Calculated properties

WMoTa3C5 in Imm2; revPBE (remark: doubtful: the cell and its end members may not have kept one structure); formation energy referenced to the Immm phases of Ta3Mo2C5 and Ta3W2C5 -1.379 meV atom⁻¹
AlOF (aluminum fluoride oxide) in Pmmn, freestanding sheet, 1L; r2SCAN+D4; calculated band gap 6.7 eV
omeiite (OsAs2); DFT (r2SCAN); length of lattice vector a 5.421 angstrom; cell parameter along the b axis 6.208 angstrom; c-axis length 3.041 angstrom [expt.: a = 5.406, b = 6.175, c = 2.994 Å (298 K, diffraction, on the paper's own axes)]
RuIr3 in Pm-3m; PET-OMAD-S (machine-learned potential); V/N 14 Å³/atom
ordered Sb2Se1.5Te1.5 in C2/m, freestanding sheet, 1L; r2SCAN+D4; ionisation energy 5.2 eV
Nb (columbium), (111) surface plane, film 6.7 angstroms in thickness; DFT (PBEsol); electronic DOS in a window of about ±0.2 eV centered on the Fermi energy 1.031 states/eV per atom
trigonal Te in P3121, (0001) surface, 11.9 Å film; DFT-LDA; ionisation energy 5.4 eV [expt.: Te (P3121): ionisation energy 4.9 eV (photoemission threshold)]
LaLuO2Cl2 in Imma; SevenNet-l3i5 (machine-learned potential); V/N 18 Å³/atom
ordered PtGe0.25Si0.75 in Pmc2_1; DFT (PBEsol); electronic DOS in a window of about ±0.4 eV centered on the Fermi energy 0.252 states/eV per atom
Ni2Pd in P-3m1, (11-20) surface plane, film 5.3 angstroms in thickness; DFT (PBE); WF 4.6 eV
TaYBr8 in P2; PET-OMat-S+D3(BJ) (machine-learned potential); frequency of the highest optical mode at Γ in the computed cell 260.4 cm^-1
anticotunnite sodium monosulfide, (001) surface plane, film 4.2 angstroms in thickness; DFT (PBEsol); E_surf 0.3 J/m^2